DFT results

Formula	Space group	Case	Functional	Remark	Result	experiment
α-cristobalite SiO$_{2}$	-	-	Tersoff (force field)	-	lowest optical phonon frequency at Γ (imaginary shown as negative) 10.99 cm^-1	-
Pt$_{5}$AgCu$_{3}$Al$_{3}$	#10	-	RPBE	doubtful: it includes the strain energy of another functional's geometry	ΔH$_{f}$ -0.59 eV/atom	-
Sn$_{4}$GeSi$_{3}$	#6	-1% uniaxial strain parallel to [010]	PET-OMAD-S (machine-learned potential)	-	strain energy per atom 0.575 meV per atom; uniaxial normal stress (compression negative) -0.663 GPa	-
tetragonal HfO$_{2}$	-	at p = 8 GPa	LDA	-	computed direct band gap 4.548 eV	HfO2 (monoclinic, P21/c) at ambient pressure: smallest direct gap 5.61 eV (powder, 300 K, diffuse reflectance)
Na6BiSbO8	P2	-	PBEsol	doubtful	orientationally averaged effective hole mass (harmonic average) 4.275 m0	-
Au$_{4}$PbSiSb$_{4}$	#38	-	r2SCAN+rVV10	doubtful	electronic density of states near the Fermi level (within about 0.2 eV) 0.473 states/eV per atom	-
TaNbO5	I4mm	-	PBEsol	-	volume 18.8 Å³ per atom	-
MnFePtNi$_{9}$	#156	ε$_{biax}$ = -0.8% in the (0001) plane	MACE-MPA-0 (machine-learned potential)	-	volume 11.5 Å³ per atom	-
LaBiAl$_{2}$O$_{6}$	#155	ε$_{biax}$ = -1.5% in the (0001) plane	PBE	doubtful	orientationally averaged effective hole mass (harmonic average) 2.012 m0	-
ScGa$_{2}$In$_{3}$N$_{6}$	#12	-	r2SCAN	-	orientationally averaged effective hole mass (harmonic average) 0.611 m0	-
In6GeS	P-6m2	-	rSCAN	-	electronic density of states near the Fermi level (within about 0.2 eV) 0.418 states/eV per atom	-
Au2ZnSnS4	I-42m	-	PBEsol	-	volume 22.1 Å³ per atom	-
InTe	-	sheet	PBE+D3(BJ)	-	conduction band minimum below the vacuum level 3.85 eV	-
GaAlSb$_{2}$	#156	+1.5% uniaxial strain parallel to [1$\bar{1}$00]	PET-OMat-S+D3(BJ) (machine-learned potential)	without LO-TO splitting	highest Γ-point phonon frequency 317 cm^-1	-
InBN$_{2}$	#160	-	rev-vdW-DF2	-	volume 10.8 Å³ per atom	-
W$_{3}$VSe$_{2}$Te$_{6}$	#6	-	rev-vdW-DF2	-	ΔH$_{f}$ -0.25 eV/atom	-
Sc2GaAlO6	R3	on the lattice of Sc2InAlO6	SevenNet-0 (machine-learned potential)	-	bulk modulus 111 GPa	-
ZrN	#194	applied [11$\bar{2}$0]–[0001] shear of +0.75%	LDA	doubtful	average band velocity magnitude at E$_{F}$ 4.664 10⁵ m/s	-
VNiSi	#216	constrained to the TaNiSi lattice	LAK	-	computed band gap E$_{g}$ 0.00 eV	-
GeC3O8	C2	-	HSE06@PBE	-	computed direct band gap 6.503 eV	-
ZrTi$_{3}$O$_{8}$	#21	-	GFN1-xTB (tight binding)	doubtful	average electron effective mass 1.25 m0	-
Na4RuPtSb4	C2/m	+1.5% uniaxial strain along [010]	r2SCAN	-	computed band gap E$_{g}$ 0.00 eV	-
CeCdCuO4	I4mm	-	LDA+U	-	electronic density of states near the Fermi level (within about 0.2 eV) 0.153 states/eV per atom	-
ZrTiO$_{4}$	#65	+0.75% uniaxial strain parallel to [010]	rigid-ion Morse (force field)	-	strain energy per atom 1.033 meV per atom; uniaxial normal stress (compression negative) 3.787 GPa	-
rock-salt NaCl	Fm-3m	-	PBE	-	relative permittivity ε$_{r}$ (electronic contribution, averaged over directions) 2.483; long-wavelength index of refraction (isotropic average) 1.576; optical birefringence (extraordinary minus ordinary) 0.000	electronic permittivity 2.25 (cubic), refractive index 1.544 (halite, cubic, at 589 nm)
Sb$_{2}$Se$_{2}$Te	#166	ε$_{biax}$ = +2% in the (0001) plane	LDA	without LO-TO splitting	highest Γ-point phonon frequency 184 cm^-1	-
CdMgZn$_{2}$Se$_{4}$	#111	ε$_{biax}$ = +1.6% in the (110) plane	HSE06@PBE	-	computed direct band gap 1.922 eV	-
Na2NI	P-6m2	-	LDA	-	volume 22.2 Å³ per atom	-
BiSbI$_{6}$	-	sheet	revPBE	-	computed band gap E$_{g}$ 2.31 eV	-
VCr2Sn	Fm-3m	-	PBEsol	doubtful	ΔH$_{f}$ 0.10 eV/atom	-
Re3Mn3In2C2	P-4m2	-	PBEsol	not the ground state	net magnetization 0.64 μB/atom	-
B2 VFe	-	-	PBEsol	-	net magnetization 0.39 μB/atom	saturation moment per atom 0.41 μB (saturation magnetisation)